Compound, Space group, Method, Formation energy [eV/atom], lab value
Hf₂O₉As₂, "C2/m, monoclinic", DFT (r2SCAN), -2.50, -
hafnium gallium germanide Hf₅GaGe₃, "P6₃/mcm, hexagonal", DFT (r2SCAN), -0.68, -
Mg₂Y Laves phase, -, DFT (r2SCAN), -0.11, formation enthalpy -42.61 kJ/mol (calorimetry)
ordered AgIn₀.₅Al₀.₅O₂, "P3̄m1, trigonal", DFT (r2SCAN), -1.62, -
Hg₂AgCsSi₂Te₆, "P1̄, triclinic", r2SCAN+rVV10, -0.31, -
Co₂IrPd₄ intermetallic, "Amm2, orthorhombic", DFT (r2SCAN), 0.08, -
neodymium copper oxide NdCu₂O₄, "C2/c, monoclinic", DFT (r2SCAN), -1.85, -
calcium cadmium oxide Ca₅Cd₂O₇, "R3̄m, rhombohedral", r2SCAN+rVV10, -2.73, -
CsAgZrTe2S, Pnma, r2SCAN+rVV10, -1.17, -
MnNiAl2, P-3m1, DFT (r2SCAN), -0.44, -
LaCo2AsN, Cmcm, DFT (r2SCAN), -0.74, -
KSr2Ir6Ge2Si2As2, I4/mmm, DFT (r2SCAN), -0.73, -
Al₂Ga₂GeSb₂Te, "P222, orthorhombic", r2SCAN+rVV10, -0.22, -
Li2TeO4, P4122, DFT (r2SCAN), -1.70, -
gadolinium hafnium oxide Gd₂Hf₂O₇, "Fd3̄m, cubic", DFT (r2SCAN), -3.82, -
PbSiC₂, "I4̄2d, tetragonal", DFT (r2SCAN), 0.61, -
ZrAs₂O₇, "P2₁, monoclinic", DFT (r2SCAN), -2.03, -
magnesium hafnium carbide MgHf₃C₂, "P6₃/mmc, hexagonal", DFT (r2SCAN), -0.75, -
lutetium scandium oxide LuScO₃, "P6₃cm, hexagonal", r2SCAN0, -3.89, -
SrGeOSe₂, "P2₁2₁2₁, orthorhombic", r2SCAN+rVV10, -1.61, -
InZr2AsS2, P-3m1, DFT (r2SCAN), -1.26, -
barium zirconium sulfide Ba₃Zr₂S₇, "C2/m, monoclinic", r2SCAN+rVV10, -2.21, -
lanthanum iridium antimonide LaIr₄Sb₁₂, "Im3̄, cubic", r2SCAN+rVV10, -0.43, -
Sc₃SiTe₂, "C2/m, monoclinic", DFT (r2SCAN), -1.20, -